Calculated properties

Task: estimate the DFT (PBE) result for Co3Cu5 (P2/m).
Answer: theoretical density 8.885 g/cm³, avg. NN distance rNN 2.450 Å, a-axis length 4.500 Å, b-axis lattice constant 2.468 Å, lattice parameter c 8.391 Å and cell angle beta (conventional cell) 97.38 deg

Q: What does DFT (PBEsol) give for vacancy-ordered double perovskite cesium hexachlorotungstate(IV)?
A: The theoretical density is 4.218 g/cm³, the avg. NN distance rNN is 2.636 Å, the a-axis length is 10.14 Å and the mean distance d_avg of the 12 nearest atoms from the Cs site is 3.590 Å.
In the lab, Cs2WCl6 (Fm-3m) shows a = 10.326 Å (synchrotron powder X-ray diffraction).

Q: What does DFT-LDA give for Hf2GeSiO8 (C2/m)?
A: The theoretical density is 7.875 g/cm³, the avg. NN distance rNN is 1.857 Å, the a-axis length is 9.095 Å, the b-axis lattice constant is 5.953 Å, the lattice parameter c is 4.563 Å and the cell angle beta (conventional cell) is 91.14 deg.

Q: What does DFT (PBEsol) give for GaScO3 (Cm)?
A: The theoretical density is 4.829 g/cm³, the avg. NN distance rNN is 1.944 Å, the a-axis length is 11.78 Å, the b-axis lattice constant is 3.090 Å, the lattice parameter c is 6.416 Å and the cell angle beta (conventional cell) is 106.7 deg.

Q: What does DFT (PBEsol) give for potassium bisulfate (P21/c)?
A: The theoretical density is 2.271 g/cm³, the avg. NN distance rNN is 1.515 Å, the a-axis length is 7.493 Å, the b-axis lattice constant is 6.179 Å, the lattice parameter c is 10.45 Å and the cell angle beta (conventional cell) is 124.6 deg.
Experiment gives KHSO4 (rhombic, Pbca) a density of 2.322 g/cm³ (specific gravity).

Q: What does DFT (PBE) give for Ge5HfN8 (Pm)?
A: The theoretical density is 5.768 g/cm³, the avg. NN distance rNN is 1.866 Å, the a-axis length is 8.186 Å, the b-axis lattice constant is 3.165 Å, the lattice parameter c is 8.229 Å and the cell angle beta (conventional cell) is 118.0 deg.

Task: estimate the DFT (PBEsol) result for hafnium disilicide (Fm-3m).
Answer: theoretical density 6.594 g/cm³, avg. NN distance rNN 2.677 Å, a-axis length 6.183 Å and minimum nearest-neighbour distance for Hf 2.677 Å
When HfSi2 (C49, Cmcm) is measured, the density is 7.97 g/cm³.

Task: estimate the DFT (PBEsol) result for Cu3TaAs2I2 (Cm).
Answer: theoretical density 6.770 g/cm³, avg. NN distance rNN 2.447 Å, a-axis length 13.98 Å, b-axis lattice constant 8.167 Å, lattice parameter c 8.079 Å and cell angle beta (conventional cell) 124.4 deg